* C18H10Cl2O2S2 in P-1: HSE06+D3(BJ) calculated band gap Eg 2.04 eV [experiment: optical gap = 2.08 eV (295 K, optical spectroscopy)]
* NbTa intermetallic in Cmmm, #65: GGA-PBEsol calculated band gap Eg 0.00 eV
* carbon disulfide in R-3c, #167, at 1 GPa: LC-ωPBE calculated band gap Eg 8.86 eV
* FeRhAl₂ intermetallic in P4/mmm, #123, on the lattice of FeCoAl2: HSE calculated band gap Eg 0.00 eV
* Cu₂PdAuSn₂ intermetallic in P4/nmm, #129: r²SCAN calculated band gap Eg 0.00 eV
* strontium lead oxide Sr₂Pb₃O₈ in C2/m, #12: TASK calculated band gap Eg 2.39 eV
* FeAu9Zn2 in P4/mmm: r²SCAN calculated band gap Eg 0.00 eV
* Mo₄CrMn₃ intermetallic in P4/mmm, #123, +3% biaxial strain in the (001) plane: DFT-LDA calculated band gap Eg 0.00 eV